Computed values

[HSE06 hybrid DFT] Al2CO (R3m): computed minimum direct energy gap = 0.268 eV
[DFT (PBEsol)] NaLiNb2O6 (R3), at 1.5 GPa: computed minimum direct energy gap = 3.176 eV
[PBE0@PBE] Rb2SBr3I3 (R3m), +4.5% shear strain between [0001] and [1-100]: computed minimum direct energy gap = 2.429 eV
[HSE06 hybrid DFT] Zr3SiGe2O12 (P2): computed minimum direct energy gap = 6.217 eV
[HSE06@PBE] Pb3HfZr2O9 (Cmmm): computed minimum direct energy gap = 3.511 eV
[optB88-vdW] CuGaCl4 (P2/m): computed minimum direct energy gap = 0.698 eV
[HSE06@PBE] 3C-AlN, -1.6% biaxial strain in the (110) plane: computed minimum direct energy gap = 5.471 eV [measured: AlN (F-43m): smallest direct gap 5.93 eV (film, spectroscopic ellipsometry)]
[PBE0] ScCu2InO4 (C2/m): computed minimum direct energy gap = 3.460 eV
[HSE06@PBE] Hf3ZrO8 (P-4m2): computed minimum direct energy gap = 6.438 eV
[DFT (PBE)] BiSbSeTe2, ultrathin sheet, +3.2% uniaxial strain in its plane, at right angles to a shortest lattice vector: computed minimum direct energy gap = 0.890 eV
[DFT (PBEsol)] chalcopyrite MgSiP2 (I-42d): computed minimum direct energy gap = 1.147 eV [measured: band gap 2.03 eV (chalcopyrite, 298 K, pseudodirect, E perpendicular to c, photoconductivity)]
[HSE06@PBE] Mg5ZnO6 (Cmmm): computed minimum direct energy gap = 5.610 eV
[HSE06 hybrid DFT] Pb2SeTe (P3m1): computed minimum direct energy gap = 1.308 eV [measured: PbSe0.5Te0.5 (alloy, Fm-3m): band gap 0.3 eV (300 K, optical gap)]
[DFT (PBE)] Tl3TaSe4 (I-43m): computed minimum direct energy gap = 2.258 eV
[HSE06@PBE] Tl2Y2S3O (Pm): computed minimum direct energy gap = 2.520 eV
[B3LYP] 3C-SiC (F-43m): computed minimum direct energy gap = 6.333 eV [measured: smallest direct gap 6.0 eV (3C, 298 K)]
[B3LYP] β-Si3N4, started as P63: computed minimum direct energy gap = 6.508 eV [measured: Si3N4 (γ, spinel, Fd-3m): band gap 5.05 eV]
[DFT (PBE)] Cu2O (Pn-3m), +1.5% shear strain between [001] and [110]: computed minimum direct energy gap = 0.455 eV [measured: unstrained Cu2O (Pn-3m): band gap 2.16 eV]
[GW (G0W0 from PBE)] Ta2O5 (Cmmm), +1% biaxial strain in the (001) plane: computed minimum direct energy gap = 4.061 eV [measured: unstrained Ta2O5 (Amm2): band gap 4.0 eV (powder, diffuse reflectance)]
[DFT (PBE)] HfTiSi2O8 (I-4m2): computed minimum direct energy gap = 2.622 eV
[GW (G0W0 from PBE)] CaCO3 (Ama2): computed minimum direct energy gap = 7.903 eV
[r2SCAN meta-GGA] PbSnTe2 (R-3m): computed minimum direct energy gap = 0.652 eV
[DFT (PBE)] rocksalt SnTe (Fm-3m) (remark: doubtful: the gap is so narrow that the bands may be crossed or inverted): computed minimum direct energy gap = 0.022 eV [measured: band gap 0.3 eV (NaCl type)]
[HSE06@PBE] NaLiS2 (P3m1), +1% biaxial strain in the (0001) plane: computed minimum direct energy gap = 2.334 eV
[HSE06 hybrid DFT] PbSiP2 (R3m), at 1 GPa (remark: doubtful: the step to a band edge, which was taken from another method's bands, may not hold here): computed minimum direct energy gap = 1.631 eV
[optB88-vdW] dolomite-type SrB2SnO6 (R-3): computed minimum direct energy gap = 3.944 eV
[revPBE] Zr3GeO8 (P-43m): computed minimum direct energy gap = 4.199 eV
[PBE+D3] Ca2SnSe6O, ultrathin sheet: computed minimum direct energy gap = 1.632 eV
[GW (G0W0 from PBE)] B1 NaF: computed minimum direct energy gap = 10.66 eV [measured: band gap 11.5 eV (approximate)]
[DFT (PBE)] K2PdBr4 (P4/mmm): computed minimum direct energy gap = 1.061 eV [measured: optical gap 1.82 eV (single crystal, 8 K, optical absorption)]
[GLLB-SC] β-cristobalite SiO2 (I-42d), at 2.5 GPa: computed minimum direct energy gap = 10.34 eV [measured: SiO2 (P42/mnm) at ambient pressure: optical gap 8.75 eV (single crystal, 290 K, optical absorption threshold)]
[GW (G0W0 from PBE)] YTaO4 (P-4m2): computed minimum direct energy gap = 4.165 eV [measured: YTaO4 (C2/c): band gap 5.0 eV (transmittance)]